Computed values

Ba1 Li3 in Pmmm, no. 47 was studied in MS-PBEl, where its computed band gap equals 0.00 eV.
In3GaAs4 in Pmm2 was studied in HSE, where its computed band gap equals 0.51 eV. In experiments on In0.75Ga0.25As (alloy, F-43m), the band gap is 0.57 eV (12 K, band-to-band photoluminescence peak).
Within GGA-PBEsol, cubic double perovskite strontium aluminum tantalate (at 2.5 GPa) is found to have a Poisson's ratio (Hill average) of 0.245, a longitudinal speed of sound in a polycrystal of 7.189 km/s, a transverse speed of sound in a polycrystal of 4.179 km/s and an elastic Debye temperature of 609.7 K.
As1 Ba1 Br1 Mg1 in P4/nmm, no. 129 (+2% biaxial strain in (110), no Poisson relaxation) was studied in r²SCAN, where its lowest optical phonon at the zone centre (negative if imaginary) equals 31.21 cm⁻¹, its mean electronic relative permittivity equals 6.194 and its long-wavelength refractive index (mean over directions) equals 2.489.
Co1 Mn3 Ni2 in Pmmm, no. 47 was studied in GGA-PBEsol (remark: not the ground state), where its density of states within about 0.2 eV of the Fermi level equals 1.332 states/eV per atom, its spin polarisation near the Fermi level equals 36.67 %, its shear modulus (Hill average) equals 141.0 GPa, its Young's modulus (Hill average) equals 352.2 GPa, its largest spin moment on one atom equals 1.642 μB and its Poisson's ratio (Hill average) equals 0.249.
Cd1 Ti5 in P2/m, no. 10 was studied in PET-OMat-S (machine-learned potential), where its highest zone-centre vibration of the computed cell equals 241.7 cm⁻¹.
Hf1 O6 Pb2 Zr1 in P1, no. 1 (at 6 GPa) was studied in GGA-PBEsol (remark: doubtful), where its mean distance to the nearest neighbour equals 2.112 Å.
Within GGA-PBEsol, Cd1 O2 S2 Zn3 in C2, no. 5 (ε_biax = +2% in the (001) plane) is found to have a lowest optical phonon at the zone centre (negative if imaginary) of 77.93 cm⁻¹.
Au1 Pd1 Pt1 Zr1 in Pmmm, no. 47 was studied in r²SCAN+SOC, where its density of states within about 0.2 eV of the Fermi level equals 1.068 states/eV per atom and its mean Fermi velocity equals 2.321 10⁵ m/s.
Bi1 P4 S4 Sb3 in P1, no. 1 was studied in LAK, where its mean electron mass equals 0.35 m_e.
Within PET-OMat-S (machine-learned potential), Hf7 Ir1 in I4/mmm, no. 139 is found to have an elastic constant C44 of 21.74 GPa, a Poisson's ratio (Hill average) of 0.396, a longitudinal speed of sound in a polycrystal of 3.267 km/s, a transverse speed of sound in a polycrystal of 1.357 km/s and an elastic Debye temperature of 166.3 K.
Within r²SCAN+SOC, Nb1 Si1 Ta1 in Fmmm, no. 69 is found to have a volume of 16.1 Å³/atom.
Within PET-OMat-S (machine-learned potential), Nb4 Si4 Ta3 Ti1 in C2/m, no. 12 is found to have a shear modulus (Hill average) of 84.44 GPa, a Young's modulus (Hill average) of 218.4 GPa, a highest zone-centre vibration of the computed cell of 390.1 cm⁻¹, a Poisson's ratio (Hill average) of 0.293, a longitudinal speed of sound in a polycrystal of 5.682 km/s and a transverse speed of sound in a polycrystal of 3.073 km/s.
SrMgZn2 in Amm2 was studied in HSEsol, where its computed band gap equals 0.00 eV.
Within rev-vdW-DF2, Cu1 Nb2 in P4/nmm, no. 129 is found to have a density of states within about 0.4 eV of the Fermi level of 0.765 states/eV per atom.
Within GGA-PBEsol, Al3 Co2 W1 in P4/mmm, no. 123 is found to have a volume of 12.6 Å³/atom.
Ba1 Pd1 Zn2 in R-3m, no. 166 (ε_biax = +2.4% in the (0001) plane) was studied in HSE12s+SOC, where its volume equals 25.8 Å³/atom.
S1 Zr2 in P63/mmc, no. 194 (+1.5% strain applied along the [0001] axis) was studied in r²SCAN, where its volume equals 20.6 Å³/atom.
Sb4 Si1 Sn1 Zn2 in I-4, no. 82 was studied in r²SCAN, where its hole mass (harmonic mean over directions) equals 0.088 m_e and its highest zone-centre vibration of the computed cell equals 325.7 cm⁻¹.
Ga1 Ge1 In1 Te3 in C2, no. 5 was studied in r²SCAN+rVV10, where its density of states within about 0.4 eV of the Fermi level equals 0.367 states/eV per atom.
Ag3 Br2 K1 Li1 N1 in R3m, no. 160 was studied in GGA-PBEsol, where its energy of formation equals -0.27 eV/atom.
Within rSCAN, As4 Cd1 Sn2 Zn1 in I-4, no. 82 (at 1.5 GPa) is found to have a computed band gap of 0.20 eV.
rutile (titanium dioxide) was studied in LDA (VWN), where its computed smallest direct gap equals 1.793 eV. Measurements on it find a smallest direct gap of 3.2 eV (rutile).
Li1 Lu2 Nb1 O6 in R3, no. 146 was studied in SOGGA (remark: doubtful: it includes the strain energy of another functional's geometry), where its energy of formation equals -3.05 eV/atom.
Within SevenNet-0 (machine-learned potential), C3 Hf1 Si2 in Imm2, no. 44 is found to have a lowest optical phonon at the zone centre (negative if imaginary) of 145.4 cm⁻¹.
Cu4 Ga1 Lu1 in Cmmm, no. 65 was studied in PET-OMAD-S (machine-learned potential) (remark: without LO-TO splitting), where its top optical phonon equals 290 cm-1.
Within TASK, cadmium selenide in R3m, no. 160 is found to have a computed band gap of 2.02 eV. Measurements on CdSe (P63mc) find a band gap of 1.7 eV (bulk).
F4 Fe1 Li1 in I-4, no. 82 was studied in GGA-PBEsol, where its net moment equals 0.83 μB/atom.
Within r²SCAN-L, Ba1 Br2 Sr1 in R-3m, no. 166 is found to have a density of states within about 0.2 eV of the Fermi level of 0.613 states/eV per atom and a mean Fermi velocity of 2.216 10⁵ m/s.
Pt1 Rh2 W3 in P4/mmm, no. 123 was studied in r²SCAN (remark: doubtful), where its Drude plasma energy (along c) equals 4.416 eV.
Within HSE12, MgBeSi2P4 in I-4 is found to have a computed band gap of 2.20 eV.
Within HISS+SOC, As2 In5 N2 Sb1 in R3m, no. 160 is found to have a computed band gap of 0.00 eV.